formula; space group; method; V/N [Å3/atom]; expt.
GeV₂O₆; #2; r2SCAN+U; 10.3; -
CsMg₄P₃; #166; r2SCAN+rVV10; 24.7; -
Tm₃AsS₂; #71; r²SCAN; 21.0; -
TaGeSi; #153; r²SCAN; 15.2; -
Sc₂In₂N; #166; r²SCAN; 19.0; -
Y4Cu4W7O29(SeO3); P1; HSE; 12.2; -
La2AlGe2; Immm; r2SCAN+rVV10; 24.3; -
Ba₆PtTi₅O₁₈; #156; HSE; 13.3; -
Ag₄SiO₄; #86; r²SCAN; 14.5; volume 14.75 Å³/atom (diffraction)
La₄ThN₅; #87; r²SCAN; 18.3; -
Cd₃BeS₄; #31; r2SCAN+rVV10; 21.8; -
Sn₂P₂S₆; #148; vdW-DF-cx; 23.7; Sn2P2S6 (P21/c): volume 22.66 Å³/atom (diffraction)
CsTlO; #12; r²SCAN; 28.6; -
Rh3Tl2S2; R-3m; r2SCAN+rVV10; 18.4; -
GeSiTe₃; #162; r²SCAN; 30.2; -
TaVO5; Pnma; r²SCAN; 16.4; volume 16.19 Å³/atom (diffraction)
Nb₃VSe₆; #182; r²SCAN; 20.3; -
alpha-Na2PtO3; C2/c; r²SCAN; 11.2; volume 11.23 Å³/atom (diffraction)
Ba₁₅PbHf₄Ti₁₂O₄₈; #8; HSE; 13.3; -
Mn₁₁Pb₈; #62; r²SCAN; 21.2; -
Cr₄Al; #139; r²SCAN; 13.3; -
PtN; #216; r²SCAN; 13.3; -
BaCaTi₂O₆; #38; r²SCAN; 12.7; -
YFe(BO3)2; R-3; HSE; 10.3; -